First-principles data

crystal  space group  system  functional  remark  result  observed
Sr2Bi2O4BrCl  Amm2  ε_biax = -2.25% in the (001) plane  PET-MAD-S 1.6 (machine-learned potential)  -  V/N 20 Å3/atom  -
IrAgCu  P3m1  -  PW91  -  DOS within ~0.2 eV of EF 0.737 states/eV per atom  -
Sb2SeTe2  -  free-standing 2D crystal, biaxially strained in plane by +1%  r2SCAN  -  energy relative to the unstrained structure 1.589 meV per atom; average in-plane stress (tensile positive) 0.867 N/m  -
TaSnS4  -  free-standing 2D crystal, lattice parameters set to TaSnSe4 values  PBE  -  work function 5.8 eV  -
CsW3O9  P6/mmm  -  PET-OMat-S (machine-learned potential)  -  V/N 15 Å3/atom  -
MoReSe4  -  free-standing 2D crystal, biaxially strained in plane by +0.75%  r2SCAN  -  work function 4.5 eV  -
AgCu2Al3  Fmm2  -  PET-OMat-S (machine-learned potential)  without LO-TO splitting  highest phonon wavenumber at q = 0 (without LO–TO splitting) 316 1/cm  -
Cd2Sb2O7  C2/m  -  PBE  -  lowest Γ-point phonon frequency excluding acoustic modes (imaginary reported as negative) 69.86 1/cm  -
Cd2SeTe  P3m1  -  SCAN  -  calculated Eg 0.5 eV  -
W2GeSi3  Pm  under uniaxial strain of -1.5% in the [001] direction  r2SCAN  -  a-axis lattice constant 4.574 Å; lattice parameter b 4.595 Å; lattice parameter c 7.815 Å; ρ 10.61 g/cm3; mean distance to the closest neighbouring atom 2.572 Å; min. Si–1NN distance 2.542 Å  -
wurtzite CdSe  -  -  r2SCAN+SOC  -  elastic constant C44 12.91 GPa; Poisson's ratio (Hill) 0.368; longitudinal sound velocity vl (polycrystalline) 3.598 km/s; speed of sound (shear waves, polycrystal) 1.645 km/s; Debye temperature from elastic wave velocities 180.0 K  C44 = 13 GPa, Poisson's ratio = 0.37, longitudinal speed of sound = 3.57 km/s (single crystal, low temperature, resonant Brillouin scattering), transverse speed of sound = 1.54 km/s (300 K), Debye temperature = 181 K
Ir2Sb  Fm-3m  -  PBEsol  -  formation energy 0.2 eV per atom  -
wurtzite GaSb  P6_3mc  -  PBEsol  -  a-axis lattice constant 4.307 Å; lattice parameter c 7.099 Å; ρ 5.576 g/cm3; mean distance to the closest neighbouring atom 2.643 Å; min. Ga–1NN distance 2.643 Å; largest Ga–ligand distance in the first coordination shell 2.655 Å  GaSb (F-43m): density = 5.6137 g/cm³ (single crystal, 298 K)
PaIr3  Pm-3m  ε_biax = +1.2% in the (001) plane  PBEsol  -  lowest Γ-point phonon frequency excluding acoustic modes (imaginary reported as negative) 124.2 1/cm  -
Cd4P6ICl  C2  -1.6% biaxial strain in the (010) plane  LDA  -  calculated lowest direct band-gap energy E_dir 1.515 eV  -
PtPdGeSi  Pmc2_1  lattice parameters set to PtNiGeSi values  r2SCAN  -  DOS within ~0.2 eV of EF 0.216 states/eV per atom  -